Simulation summary

| Crystal | Space group | Case | Theory | Remark | Result | lab value |
|---|---|---|---|---|---|---|
| In6 Se7 | P2_1/m | +2% uniaxial strain along [100] | r2SCAN | - | E(ε) − E(0) 1.727 meV per atom; longitudinal stress in uniaxial tension (+) or compression (−) 1.055 GPa | - |
| Fe1 Ge1 Ta1 | P-62m | spins ferromagnetic | PBEsol | - | ΔHf -0.37 eV/atom | - |
| Br2 Cs1 I1 Pb1 | P4/mmm | - | HSE06 | - | computed minimum vertical band gap 1.987 eV | - |
| Sn3GeSe8 | P-3m1 | - | PBE | doubtful: it includes the strain energy of another functional's geometry | ΔHf -0.26 eV/atom | - |
| rutile-type ZrO2 | P4_2/mnm | - | BLYP | - | computed minimum vertical band gap 3.361 eV | ZrO2 (monoclinic, P21/c): smallest direct gap 5.3 eV (electron energy loss spectroscopy) |
| O4 Si1 Ti1 | P6_3mc | - | MACE-MPA-0 (machine-learned potential) | - | wavenumber of the lowest-lying optical phonon at the Brillouin zone centre (negative if imaginary) -65.41 cm⁻¹ | - |
| Ni3SeO6 | R3 | - | r2SCAN | not the ground state | cell volume per atom 9.7 Å^3/atom | - |
| Cd1 In4 O8 Zn1 | F-43m | - | r2SCAN | - | length of lattice vector a 9.092 angstrom; theoretical density 6.762 g cm⁻³; mean nearest-neighbour (NN) spacing 2.131 angstrom; shortest center-to-vertex distance in the Cd coordination polyhedron 2.173 angstrom; maximum first-shell bond length around cadmium 2.173 angstrom | - |
| RbBr | Pm-3m | +4.5% shear strain between [001] and [110] | HSE06@PBE | - | computed minimum vertical band gap 5.816 eV | unstrained RbBr (rocksalt, Fm-3m): band gap 7.4 eV |
| cotunnite-type CaH2 | Pnma | - | PBEsol | - | cell volume per atom 11.4 Å^3/atom | volume 12.23 Å³/atom (293 K, diffraction) |
| Mg2 Ni2 Sn1 | P4/mbm | - | r2SCAN | - | computed bandgap energy 0.00 eV | - |
| hexagonal close-packed Ru | - | - | PET-OMat-S (machine-learned potential) | - | cell volume per atom 13.8 Å^3/atom | volume 13.55 Å³/atom (diffraction) |
| EuNi2Ge2 | I4/mmm | - | SevenNet-l3i5 (machine-learned potential) | - | cell volume per atom 17.2 Å^3/atom | - |
| Co6PdNi | Pm | - | PBEsol | - | mean density of states in a window of roughly ±0.2 eV centred on EF 1.114 states/eV per atom; spin polarization near the Fermi level -74.00 %; maximum site-projected spin moment 1.690 μB | - |
| delta′-Ti2N | I4_1/amd | +1.5% biaxial strain in the (001) plane | PBE | - | (001) out-of-plane strain -0.923 % | - |
| TaSnS2Se2 | P3m1 | - | LDA | doubtful: it includes the strain energy of another functional's geometry | ΔHf -0.57 eV/atom | - |
| argutite (GeO2) | - | +2% biaxial strain in the (001) plane | HSE06@PBE | - | computed minimum vertical band gap 2.824 eV | unstrained GeO2 (rutile, P42/mnm): band gap 4.6 eV |
| C2 Mo1 Si1 | P3m1 | +1.5% biaxial strain in the (0001) plane, other dimensions held | r2SCAN | - | mean nearest-neighbour (NN) spacing 1.950 angstrom; shortest center-to-vertex distance in the Mo coordination polyhedron 1.992 angstrom; maximum first-shell bond length around molybdenum 2.142 angstrom | - |
| sphalerite ZnTe | - | +3.6% biaxial strain in the (001) plane, other dimensions held | WC | - | hole effective mass mh* harmonically averaged over directions 0.121 m_e | unstrained ZnTe (zincblende, F-43m): hole mass 0.6 m_e |
| O2 Th1 | Fm-3m | +2% biaxial strain in the (001) plane, other dimensions held | PBEsol | - | E(ε) − E(0) 16.19 meV per atom; ⟨σ∥⟩ (tension positive) 9.034 GPa | - |
| Zn2AsI | R3m | - | PBE+D3(BJ) | - | length of lattice vector a 4.177 angstrom; lattice parameter c 21.39 angstrom; theoretical density 5.127 g cm⁻³; mean nearest-neighbour (NN) spacing 2.481 angstrom | - |
| Ni3 Pd1 Si4 Ti4 | Pm | - | optB86b-vdW | - | computed bandgap energy 0.00 eV | - |
| Pd | Fm-3m | at 5 GPa | PBEsol | - | mean density of states in a window of roughly ±0.2 eV centred on EF 2.070 states/eV per atom; mean magnitude of the group velocity on the Fermi surface 3.084 10⁵ m/s; direction-averaged ωp 7.649 eV; ρ × λ (directional average) 3.981 10⁻¹⁶ Ω m² | Pd (Fm-3m) at ambient pressure: plasma energy 5.67 eV (from infrared Drude fit, optical) |
| N2 Nb1 S1 Y1 | P-6m2 | +1% uniaxial strain along [0001] | MACE-MPA-0 (machine-learned potential) | without LO-TO splitting | highest phonon wavenumber at q = 0 (without LO–TO splitting) 676 cm⁻¹ | - |
| Co2 Fe2 Ni3 Pt1 | Pmm2 | - | SevenNet-0 (machine-learned potential) | - | bulk modulus K 182 GPa | - |
| Pt1 S4 Sn1 | - | two-dimensional structure, on the lattice of SnPtSe4 | PBE | - | ionization potential (IP) 6.31 eV | - |
| W5Ge3 | P63/mcm | - | PBEsol | - | cell volume per atom 15.1 Å^3/atom | - |
| Al1 Ga2 In3 P6 | P3m1 | - | PBE | - | CBM effective mass 0.09 m_e | - |
| high quartz (SiO2) | - | +2.4% biaxial strain in the (0001) plane, other dimensions held | PBE0@PBE | - | computed bandgap energy 7.88 eV | SiO2 (P3221): optical gap 8.5 eV (the onset of absorption, not the exciton's peak, at 80 K, by optical absorption, on a single crystal) |
| Al1 N3 Sc1 Y1 | Amm2 | at 12 GPa | r2SCAN | - | computed bandgap energy 0.73 eV | - |
| Al1 Ga1 Ti2 | Cmmm | - | PET-OMat-S (machine-learned potential) | - | wavenumber of the lowest-lying optical phonon at the Brillouin zone centre (negative if imaginary) 126.2 cm⁻¹ | - |
| Ag3 Cu3 Sn2 | Pmm2 | - | LDA | - | mean density of states in a window of roughly ±0.2 eV centred on EF 0.257 states/eV per atom | - |